Compound; Space group; Method; Result; experimental value
orthorhombic BiPS4 (bismuth thiophosphate); Ibca, orthorhombic; vdW-DF-cx; "unit-cell edge length a 10.888 Å; lattice parameter b 10.656 Å; lattice parameter c 19.242 Å"; a = 10.601, b = 11.112, c = 19.661 Å (diffraction, on the paper's own axes)
fergusonite LaNbO4; C2/c; r2SCAN+rVV10; "unit-cell edge length a 7.324 Å; lattice parameter b 11.474 Å; lattice parameter c 5.193 Å; β 130.76 °"; a = 7.358, b = 11.538, c = 5.213 Å (single crystal, single-crystal X-ray diffraction, on the paper's own axes)
stibnite-type bismuth sulfide; -; PBE+D3; "unit-cell edge length a 11.134 Å; lattice parameter b 3.980 Å; lattice parameter c 10.966 Å"; a = 11.322 Å (powder X-ray diffraction, on the paper's own axes)
tetragonal TiRh; -; revTPSS; "unit-cell edge length a 2.930 Å; lattice parameter c 3.386 Å"; a = 2.988, c = 3.35 Å (diffraction)
honeycomb sodium iridate; -; GGA-PBEsol; "unit-cell edge length a 5.468 Å; lattice parameter b 9.439 Å; lattice parameter c 5.560 Å; β 109.56 °"; a = 5.427, b = 9.395, c = 5.614 Å (monoclinic honeycomb, single crystal, x-ray diffraction, on the paper's own axes)
Cs3Nb2AsSe11; Cc; GGA-PBEsol; "unit-cell edge length a 15.042 Å; lattice parameter b 13.908 Å; lattice parameter c 10.083 Å; β 96.86 °"; -
orthorhombic Re2P; Pnma, orthorhombic; LDA; "unit-cell edge length a 5.503 Å; lattice parameter b 2.912 Å; lattice parameter c 9.957 Å"; a = 5.54, b = 2.939, c = 10.04 Å (diffraction, on the paper's own axes)
tetragonal NaInTe2; I4/mcm, tetragonal; PBE+D3; "unit-cell edge length a 8.163 Å; lattice parameter c 7.144 Å"; a = 8.33 Å
hexagonal Cr2GaC (chromium gallium carbide); P6_3/mmc, hexagonal; optB86b-vdW; "unit-cell edge length a 2.862 Å; lattice parameter c 12.424 Å"; a = 2.88, c = 12.61 Å (MAX phase)
orthorhombic yttrium fluoride; Pnma, orthorhombic; vdW-DF3-opt2; "unit-cell edge length a 6.381 Å; lattice parameter b 6.870 Å; lattice parameter c 4.376 Å"; a = 6.367, b = 6.858, c = 4.393 Å (orthorhombic beta-YF3 type, 293 K, Pnma setting, X-ray diffraction, on the paper's own axes)
rutile osmium dioxide; -; r²SCAN; "unit-cell edge length a 4.484 Å; lattice parameter c 3.195 Å"; a = 4.51, c = 3.19 Å (tetragonal)
orthorhombic Mo2BC (molybdenum borocarbide); Cmcm, orthorhombic; r2SCAN0; "unit-cell edge length a 3.072 Å; lattice parameter b 17.286 Å; lattice parameter c 3.041 Å"; -